Calculations on Al2Se5 (space group I4/m) (+0.5% isotropic strain within the (001) plane) with HISS yield a calculated lowest direct bandgap of 2.814 eV. Calculations on ordered Ga0.75Al0.25P0.25As0.75 (space group Pmm2) with hybrid DFT (HSE06) yield a calculated lowest direct bandgap of 1.804 eV. Calculations on Ga3AlAs2Sb2 (space group P3m1) with MN12-SX yield a calculated lowest direct bandgap of 0.180 eV. Calculations on Hf2ZrSnSe8 (space group P3m1) with HSE06+D3(BJ) yield a calculated lowest direct bandgap of 1.582 eV. With HSE06+D3(BJ), we obtain for SrBi2O4 (space group C2/m) (uniaxially strained by +1% along [001]) a calculated lowest direct bandgap of 3.827 eV, an E(ε) − E(0) of 0.172 meV per atom and an applied uniaxial stress (σ > 0 for tension) of 0.303 GPa. With HSE06+D3, we obtain for CO2 (space group Pnma) a calculated lowest direct bandgap of 8.434 eV. With DFT (r2SCAN), we obtain for Tl2PtF6 (space group Fm-3m) (lattice fixed to that of Cs2PtF6) a calculated lowest direct bandgap of 2.902 eV. With DD-RSH-CAM+SOC, we obtain for Ag2VPO6 (space group C2/m) (under an applied pressure of 2 GPa) a calculated lowest direct bandgap of 4.670 eV. Calculations on ScCuTe2 (space group P-42_1m) with hybrid DFT (HSE06) yield a calculated lowest direct bandgap of 1.017 eV, a directional harmonic mean hole mass ⟨1/mh*⟩⁻¹ of 0.244 m_0, an isotropic shear modulus μ (Hill approximation) of 27.88 GPa, a Hill-averaged Young's modulus of 71.31 GPa, a C11 of 77.80 GPa and a C12 of 38.90 GPa. With DFT-PBEsol, we obtain for chalcopyrite MgSiP2 (space group I-42d) (-2.25% strain along the [001] axis, no transverse cell relaxation) a calculated lowest direct bandgap of 1.012 eV. Experiment gives unstrained MgSiP2 (chalcopyrite, I-42d) a band gap of 2.34 eV (UV-vis-NIR transmittance). With DD-r2SCANH, we obtain for NaBeAs (space group P63/mmc) a calculated lowest direct bandgap of 2.594 eV. Calculations on ZnAlSbTe (space group R3m) (+2% strain along the [1-100] axis, no transverse cell relaxation) with hybrid DFT (HSE06) yield a calculated lowest direct bandgap of 1.890 eV. Calculations on ordered PbHf0.5Ti0.5O3 (space group Imm2) (under an applied pressure of 4 GPa) with optB86b-vdW yield a calculated lowest direct bandgap of 1.797 eV. With CAM-B3LYP, we obtain for CaTlO6I (space group P312) a calculated lowest direct bandgap of 6.378 eV. Calculations on CdTlP3O6 (space group R3) with DFT (r2SCAN) yield a calculated lowest direct bandgap of 3.885 eV. Calculations on Al4GaP3Se3 (space group Pmm2) with hybrid DFT (HSE06) yield a calculated lowest direct bandgap of 1.936 eV. With TASK, we obtain for CuBSSe (space group Cc) a calculated lowest direct bandgap of 1.965 eV. Calculations on Li2TlPBr6 (space group R-3) with DFT (r2SCAN) yield a calculated lowest direct bandgap of 2.410 eV. With GW (G0W0 from HSE06), we obtain for CaClI (space group C2/m) (uniaxially strained by -1.5% along [001]) a calculated lowest direct bandgap of 6.823 eV. With hybrid DFT (HSE06), we obtain for LiCuF2 (space group R-3m) a calculated lowest direct bandgap of 4.787 eV. With RS-DDH, we obtain for Ca2SnO4 (space group Pbam) (under an applied pressure of 9 GPa) a calculated lowest direct bandgap of 5.817 eV. In the lab, Ca2SnO4 (Pbam) at ambient pressure shows a band gap of 5.05 eV. With rSCAN, we obtain for HfNiPb (space group F-43m) a calculated lowest direct bandgap of 1.435 eV. Calculations on CaPbTi2O6 (space group Pmm2) with N12 yield a calculated lowest direct bandgap of 2.821 eV. With evGW0@r2SCAN, we obtain for GaAl5PAs5 (space group P3m1) (+1.2% isotropic strain within the (0001) plane) a calculated lowest direct bandgap of 2.249 eV. With DFT (r2SCAN), we obtain for orthorhombic Bi2SiO5 (space group Cmc2_1) (-1.5% isotropic strain within the (100) plane) a calculated lowest direct bandgap of 3.499 eV. With HSE12s, we obtain for Ge4SSeTe2 (space group R3m) (-1.5% biaxial strain in the (0001) plane, other dimensions held) a calculated lowest direct bandgap of 0.833 eV, an E(ε) − E(0) of 4.601 meV per atom and an average in-plane stress (tensile positive) of -2.054 GPa. With DD-r2SCANH+SOC, we obtain for Ga2Te5 (space group I4/m) (+2.4% uniaxial strain along [001]) a calculated lowest direct bandgap of 1.599 eV. When Ga2Te5 (I4/m) is measured, the smallest direct gap is 1.36 eV (film, optical absorption corrected for scattering). With N12, we obtain for Rb2LiInF6 (space group Fm-3m) a calculated lowest direct bandgap of 5.891 eV. With r2SCAN+rVV10, we obtain for AlNbO4 (space group P2/c) (+2% isotropic strain within the (100) plane) a calculated lowest direct bandgap of 3.596 eV. Calculations on Pb3SiO8 (space group Cmmm) (on the lattice of Sn3SiO8) with hybrid DFT (HSE06) yield a calculated lowest direct bandgap of 1.712 eV. With DFT-PBEsol, we obtain for vacancy-ordered double perovskite Cs2HfI6 a calculated lowest direct bandgap of 2.041 eV. Calculations on K2PdCl4 (space group P4/mmm) with hybrid DFT (HSE06) yield a calculated lowest direct bandgap of 3.046 eV. As measured, it has an optical gap of 1.83 eV (single crystal, 8 K, optical absorption).